r²SCAN predicts that Sr2Ir3PtGa4 (P-4m2) has a lattice parameter a of 4.300 Å and a lattice parameter c of 10.32 Å.
r2SCAN+D3(BJ) gives GaS (R3̄m) a lattice parameter a of 3.587 Å and a lattice parameter c of 23.24 Å. Experiment gives it a = 3.605, c = 23.45 Å (3-layer polytype, powder X-ray diffraction).